Calculated properties

compound  symmetry  system  theory  computed energy band gap [eV]  experiment
double perovskite Ca<sub>2</sub>NiO<sub>6</sub>W(0 1 0) slab  -  t<sub>film</sub> = 8.3 Å  HSE06  3.2  -
PdAg2  I4/mmm  (001) surface, 17.8 Å film  r²SCAN  0.0  -
monoclinic Hf<sub>2</sub>Se<sub>4</sub>TaTe<sub>2</sub>  C2/m, #12  atomically thin sheet, 2-layer-thick film  r²SCAN  0.0  -
tetragonal Al<sub>2</sub>BaTe<sub>4</sub>(1 0 0) slab  P4/nbm, #125  t<sub>film</sub> = 8.4 Å  GW (G0W0@PBEsol)  3.8  -
orthorhombic ordered Rb<sub>0.5</sub>K<sub>0.5</sub>MnCl<sub>3</sub>  Cmmm, #65  -  HSE06  3.8  -
PbSn2S3  P-3m1  (11-20) surface, 6.1 Å film  TASK  0.0  -
monoclinic HgP<sub>2</sub>  Cm, #8  -  HSE06  0.8  -
tetragonal O<sub>4</sub>RhSb(1 1 0) slab  I4<sub>1</sub>md, #109  t<sub>film</sub> = 11.6 Å  HISS+SOC  3.3  -
hexagonal Ba<sub>3</sub>NSn(11-20) slab  P6<sub>3</sub>/mmc, #194  t<sub>film</sub> = 7.6 Å  vdW-DF3-opt2  0.0  -
monoclinic Ag<sub>2</sub>GeHgSe<sub>3</sub>Te  Cm, #8  -  MS0  0.0  -
orthorhombic Ag<sub>3</sub>CdCu<sub>2</sub>Mg<sub>2</sub>  C222, #21  -  PBEsol  0.0  -
MgCdTe2  C2/m  (010) surface, 8.4 Å film  r2SCAN+D4+SOC  0.6  -
Pt3Pd7  C2/m  (100) surface, 20.6 Å film  LDA  0.0  -
monoclinic Cl<sub>2</sub>MoO<sub>2</sub>  Cc, #9  atomically thin sheet, 2-layer-thick film  TASK  2.8  -
CoPd  P-3m1  (10-10) surface, 4.6 Å film  PBEsol  0.0  bulk Pd0.5Co0.5 (alloy): band gap = 0 eV (metallic, no gap)
tetragonal CaPt<sub>2</sub>Y(1 1 0) slab  P4/mmm, #123  t<sub>film</sub> = 7.3 Å  r2SCAN+SOC  0.0  -
HfTiMoNi  -  (110) film, about 9 Å thick  HISS  0.0  -
AgLa<sub>2</sub>Sn<sub>2</sub>  -  (100) thin film, with a thickness of about 8 Å, orientation given in the ordered crystal's own axes  HSE06  0.0  -
monoclinic MoO<sub>4</sub>Zn  C2/c, #15  -  r2SCAN+rVV10  3.0  MoO4Zn (P2/c): optical gap = 3.17 eV (at an unstated temperature, by optical absorption, on a powder of microcrystals)
AuSnAs  C2  -  PBEsol+D3(BJ)+SOC  0.0  -
tetragonal GeP  I4mm  -  BEEF-vdW  0.0  GeP (C2/m): band gap = 0.9 eV
Ag<sub>2</sub>La<sub>3</sub>Zn  -  (110) thin film, ~11 Å slab cut parallel to the {110} planes of the cubic parent structure  HSE06  0.0  -
Mg3RhAl3Si2  P-62m  (10-10) surface, 5.8 Å film  HISS  0.0  -
orthorhombic BaGaGePtSn  Aem2, #39  -  r²SCAN  0.0  -
tetragonal ordered Ta<sub>0.5</sub>Nb<sub>0.5</sub>C(0 0 1) slab  I4<sub>1</sub>/amd, #141  t<sub>film</sub> = 4.4 Å  vdW-DF  0.0  -
monoclinic AgS<sub>2</sub>Y(1 0 0) slab  P2/m, #10  t<sub>film</sub> = 13.0 Å  HSE06  3.1  -
trigonal As<sub>2</sub>BaLaNi<sub>2</sub>(11-20) slab  P-3m1, #164  t<sub>film</sub> = 8.2 Å  HSE06  0.0  -
monoclinic ordered CdS<sub>0.2</sub>Te<sub>0.8</sub>  C2/m, #12  -  r²SCAN  0.0  -
Zr$_3$Hf$_2$TiGe$_2$P  Amm2  -  LAK  0.0  -
orthorhombic Pd<sub>5</sub>Sn(0 1 0) slab  Cmmm, #65  t<sub>film</sub> = 11.4 Å  HSE06  0.0  -
trigonal BiIn<sub>4</sub>Sb<sub>3</sub>Sn<sub>4</sub>  P3m1, #156  -  PBEsol  0.0  -
monoclinic Ca<sub>2</sub>Pd<sub>3</sub>Sb<sub>2</sub>(1 0 0) slab  C2/m, #12  t<sub>film</sub> = 5.0 Å  HISS  0.0  -